First-principles data

Sc2TeSe in P-6m2, neutral Sc vacancy, 36-atom cell / MS0 / density of states within about 0.4 eV of the Fermi level 0.604 states/eV per atom
cubic AuIn in Pm$\bar{3}$m / DFT (PBEsol) / volume 20.1 Å³/atom
δ-tungsten monocarbide, $\mathrm{Se_{C}}$ center, sublattice concentration 1/18 / SG4 (remark: doubtful: it includes the strain energy of another functional's geometry) / substitution energy 3.20 eV
monoclinic Hg$_3$Cd$_3$S$_5$Te in Cm, $\mathrm{V_{S}}^{×}$ center (site 1 of 3), 36-atom supercell, referenced to the pure elements / hybrid DFT (HSE06) (remark: doubtful: it includes the strain energy of another functional's geometry) / defect formation energy 1.73 eV
MgCdZnSe3 in Imm2 / r2SCAN+D3(BJ) / volume 25.4 Å³/atom
orthorhombic Au$_5$Pd$_6$Fe(010) surface in Cmmm, 11.9 Å thin film / hybrid DFT (HSE06) / net moment 0.38 μB/atom
trigonal Ga$_4$NP$_2$Sb in P3m1, $\mathrm{Sb_{N}}^{×}$ center, 32-atom supercell, referenced to the pure elements / r2SCAN+SOC (remark: doubtful: it includes the strain energy of another functional's geometry) / defect formation energy -0.99 eV
β-copper(II) orthovanadate, $\mathrm{F_{O}}$ center (site 1 of 4), sublattice concentration 1/16 / HSEsol (remark: not the ground state) / calculated gap between filled and empty levels 1.277 eV / net spin moment of the cell 5 μB / largest spin moment on one atom 0.753 μB
tetragonal In$_2$MgPo$_4$(101) surface in I$\bar{4}$2m, 17.1 Å thin film / r2SCAN+D3(BJ)-ATM (remark: doubtful: it includes the strain energy of another functional's geometry) / surface energy 0.41 J/m2
AgNiS2 in P63/mmc, (11-20) surface, 5.0 Å film / DFT (PBEsol) / density of states within about 0.2 eV of the Fermi level 0.540 states/eV per atom
trigonal CoOsBaO$_6$ in P312 / DFT (PBEsol) / largest spin moment on one atom 0.430 μB
monoclinic Li$_3$TaO$_4$ (trilithium tantalate) in P2/c, $\mathrm{V_{Li}}^{×}$ center (site 1 of 6), calculated in a cell of 48 atoms / hybrid DFT (HSE06) / calculated widest gap near the Fermi level 3.954 eV / calculated gap between filled and empty levels 1.700 eV / net spin moment of the cell 1 μB / largest spin moment on one atom 0.599 μB; vs experimental value: undoped Li3TaO4 (alloy, Fm-3m): band gap = 4.65 eV